DFT results

1. CsH(100) (Fm3̄m) on top of BaS(100) (Fm3̄m): r2SCAN+rVV10 work of separation (WoS) 0.532 J m⁻², minimum distance across the interface d_min 2.97 Å, interface dipole Δ -1.37 eV
2. P42/nmc HgI2(001) on P63mc CdS(11-20): r2SCAN+rVV10 with HSE06 band edges ΔEv (film relative to the substrate) 0.247 eV, ΔEc (film relative to the substrate) -0.176 eV
3. NbAs₂(201̄) (C2/m)/CdSiAs₂(110) (I4̄2d) interface: r2SCAN+rVV10 with HSE06 band edges (remark: this method failed a lab check: a barrier's change between two metals on one substrate) n-type SBH 0.714 eV, p-type SBH 0.740 eV
4. CuAl(001) (C2/m) on top of Ar(110) (Fm3̄m): r2SCAN+rVV10 minimum distance across the interface d_min 3.49 Å, interface dipole Δ 0.279 eV
5. GaSb(110) (F4̄3m) on top of CuAlTe₂(110) (I4̄2d): r2SCAN+rVV10 work of separation (WoS) 1.13 J m⁻², minimum distance across the interface d_min 2.51 Å, interface dipole Δ -0.0521 eV
6. triclinic Ti₈GeSi₇ in P1̄: r2SCAN modulus of elasticity in shear 102 GPa, E-modulus 250 GPa
7. Ni on top of BeTe(110): r2SCAN with HSE06 band edges (remark: this method failed a lab check: a barrier's change between two contacts on one III–V crystal; this method failed a lab check: a barrier's change between two nitrides or other such compounds on Si or Ge) n-type SBH 1.37 eV, p-type SBH 1.04 eV
8. P21/m HfS3(001) on R-3c Al2O3(01-12), fit 2: r2SCAN+rVV10 work of separation (WoS) 0.414 J m⁻², minimum distance across the interface d_min 2.93 Å, interface dipole Δ -0.619 eV
9. LaGaO₃(110) (Pnma) deposited on MgPSe₃(0001) (R3̄): r2SCAN+rVV10 with HSE06 band edges ΔEv (film relative to the substrate) -0.496 eV, ΔEc (film relative to the substrate) 2.01 eV
10. CoSn(0001) (P6/mmm) on top of LuMg(111) (Pm3̄m): r2SCAN+rVV10 work of separation (WoS) 3.72 J m⁻², minimum distance across the interface d_min 2.67 Å, work function of the film minus that of the substrate 1.66 eV
11. HfIr₃(110) (Pm3̄m)/CuAlO₂(011̄2) (R3̄m) interface: r2SCAN+rVV10 with HSE06 band edges (remark: this method failed a lab check: a barrier's change between two metals on one substrate) n-type SBH 1.48 eV, p-type SBH 2.01 eV
12. Pmn21 Ag3PS4(010) on I4/mmm Cs2HgO2(101): r2SCAN+rVV10 work of separation (WoS) 0.199 J m⁻², minimum distance across the interface d_min 3.52 Å, interface dipole Δ 0.737 eV
13. Fm-3m Rh(111) on P212121 BaSiO3(001): r2SCAN+rVV10 minimum distance across the interface d_min 2.16 Å, interface dipole Δ 2.26 eV
14. tetragonal trinickel phosphide in I4̄: r2SCAN volume 10.6 Å³/atom; vs lab value: volume 10.98 Å³/atom (diffraction)
15. Bi(0001)/single-layer PbI₂ junction: r2SCAN+rVV10 work of separation without relaxation 0.241 J m⁻², vertical distance between the monolayer and the surface 3.16 Å, WF of the contact 4.16 eV, vacuum level with the sheet relative to that without it -0.107 eV
16. Pd(100) (Fm3̄m) on top of LaAlO₃(110) (Pm3̄m), lattice match 3: r2SCAN+rVV10 (remark: this method failed a lab check: work of separation) work of separation (WoS) 1.50 J m⁻²
17. Pt(100) (Fm3̄m) on top of LaSF(001) (P4/nmm): r2SCAN+rVV10 (remark: this method failed a lab check: work of separation) work of separation (WoS) 2.31 J m⁻²
18. FeNi(101) (P4/mmm) on top of TmTl(111) (Pm3̄m): r2SCAN+rVV10 work of separation (WoS) 2.81 J m⁻², minimum distance across the interface d_min 2.65 Å, work function of the film minus that of the substrate 0.506 eV
19. Sn(110) (I4₁/amd) on top of LaZn₅(101̄0) (P6/mmm), lattice match 2: r2SCAN+rVV10 work of separation (WoS) 2.07 J m⁻², minimum distance across the interface d_min 2.61 Å, work function of the film minus that of the substrate 0.487 eV
20. WSi2 on InAs(001): r2SCAN interface energy 2.16 J m⁻²
21. CaNb₂O₆(100) (Pbcn) deposited on Ge₂ON₂(110) (Cmc2₁), lattice match 2: r2SCAN+rVV10 with HSE06 band edges ΔEv (film relative to the substrate) -0.350 eV, ΔEc (film relative to the substrate) 0.477 eV
22. ZnSiO₃(110) (C2/c) on top of V₂O₅(001) (P2₁/m): r2SCAN+rVV10 work of separation (WoS) 0.286 J m⁻², minimum distance across the interface d_min 2.10 Å, interface dipole Δ 0.388 eV
23. GaSb(110) (F4̄3m) deposited on CuGaSe₂(101) (I4̄2d): r2SCAN+rVV10 with HSE06 band edges ΔEv (film relative to the substrate) 0.853 eV, ΔEc (film relative to the substrate) 0.104 eV
24. ZnRh₂O₄(111) (Fd3̄m) on top of InF₃(011̄2) (R3̄c): r2SCAN+rVV10 work of separation (WoS) 1.25 J m⁻², minimum distance across the interface d_min 1.91 Å, interface dipole Δ -1.06 eV
25. TiTaC2 in I41/amd: r2SCAN volume 10.6 Å³/atom
26. HfO₂(111) (baddeleyite structure)–Cd(0001) interface: r2SCAN+rVV10 with HSE06 band edges n-type SBH 1.55 eV
27. Fm-3m Ag(110) on R3c BaB2O4(11-20): r2SCAN+rVV10 (remark: this method failed a lab check: work of separation) work of separation (WoS) 0.653 J m⁻²
28. junction between Ag₀.₅K₀.₅TaO₃ and SrSnO₃ on CaSnO₃(001): a dielectric-dependent hybrid with spin–orbit coupling (remark: this method failed a lab check: barrier for electrons) ΔEc (second layer relative to the first layer) 0.152 eV
29. Pca21 HfO2(100) on F-43m BN(100), fit 2: r2SCAN+rVV10 work of separation (WoS) 4.80 J m⁻², minimum distance across the interface d_min 1.54 Å, interface dipole Δ -2.96 eV
30. CaO(001) (rock salt type)–In(101) interface: r2SCAN+rVV10 with HSE06 band edges n-type SBH 2.20 eV
31. MoO₂(101) (P4₂/mnm) on top of Ba₃P₂O₈(0001) (R3̄m): r2SCAN+rVV10 (remark: this method failed a lab check: work of separation) work of separation (WoS) 0.714 J m⁻²
32. Zn₂PN₃(100) (Cmc2₁) deposited on SnO₂(100) (P4₂/mnm): r2SCAN+rVV10 with HSE06 band edges ΔEv (film relative to the substrate) 2.48 eV, ΔEc (film relative to the substrate) 3.84 eV